{"formula": "LiScC2O6", "sg": "R-3", "case": "B substituting for C, 1 in 8", "xc": "HISS", "calculated widest gap near the Fermi level [eV]": 5.080, "calculated gap between filled and empty levels [eV]": 1.926, "net spin moment of the cell [μB]": 1, "largest spin moment on one atom [μB]": 0.251}
{"formula": "Al5As2Sb3", "sg": "Cm", "xc": "r²SCAN", "calculated widest gap near the Fermi level [eV]": 1.399, "calculated gap between filled and empty levels [eV]": 1.399}
{"formula": "Cs2Sb", "sg": "Pnma", "case": "neutral Cs vacancy (11-fold site), 48-atom cell", "xc": "GGA-PBEsol", "calculated widest gap near the Fermi level [eV]": 0.256, "calculated gap between filled and empty levels [eV]": 0.000}
{"formula": "tetragonal antiperovskite Li2HOCl", "case": "neutral vacancy on the lithium sublattice, periodic cell with 40 atoms", "xc": "r²SCAN+D3(BJ)", "calculated widest gap near the Fermi level [eV]": 6.037, "calculated gap between filled and empty levels [eV]": 0.000}
{"formula": "SrMg2CrN4", "sg": "Pmn21", "case": "S substituting for N (site 1 of 3), 1 in 16", "xc": "r²SCAN+rVV10", "remark": "doubtful", "calculated widest gap near the Fermi level [eV]": 1.224}
{"formula": "Cu2CaSrF8", "sg": "I-4", "xc": "r²SCAN+D3(BJ)", "calculated widest gap near the Fermi level [eV]": 2.992, "calculated gap between filled and empty levels [eV]": 1.859}
{"formula": "GeSi7", "sg": "Pmma", "case": "gallium substituting for silicon (site 4 of 5), sublattice concentration 1/28", "xc": "HSE", "calculated widest gap near the Fermi level [eV]": 0.763, "calculated gap between filled and empty levels [eV]": 0.000}
{"formula": "monoclinic Ag2CO3", "case": "iron substituting for silver, sublattice concentration 1/12", "experiment": "undoped Ag2CO3 (monoclinic, P21/m): band gap = 2.5 eV", "xc": "DD-RSH-CAM", "remark": "doubtful: the moment doesn't fit the electron count, so bands are partly filled on this k-mesh", "calculated widest gap near the Fermi level [eV]": 1.962, "calculated gap between filled and empty levels [eV]": 0.000, "net spin moment of the cell [μB]": 3.5, "largest spin moment on one atom [μB]": 3.546}
{"formula": "Ba2YTaO6", "sg": "I4/m", "case": "Ca substituting for Y, 1 in 4", "experiment": "undoped Ba2YTaO6 (Fm-3m): band gap = 4.6 eV (powder, diffuse reflectance)", "xc": "r²SCAN", "calculated widest gap near the Fermi level [eV]": 4.147, "calculated gap between filled and empty levels [eV]": 0.000}
{"formula": "Cr5KSe8", "sg": "C2/m", "xc": "M06-SX", "calculated widest gap near the Fermi level [eV]": 0.877, "calculated gap between filled and empty levels [eV]": 0.877, "largest spin moment on one atom [μB]": 3.360}
{"formula": "Al5In2P5As2", "sg": "R3m", "case": "neutral phosphorus self-interstitial, periodic cell with 42 atoms", "xc": "HSE", "calculated widest gap near the Fermi level [eV]": 0.606, "calculated gap between filled and empty levels [eV]": 0.000}
{"formula": "GaIn7Se6S2", "sg": "P3m1", "case": "neutral vacancy on the sulfur sublattice (site 2 of 2), periodic cell with 48 atoms", "xc": "LDA", "calculated widest gap near the Fermi level [eV]": 0.432, "calculated gap between filled and empty levels [eV]": 0.432}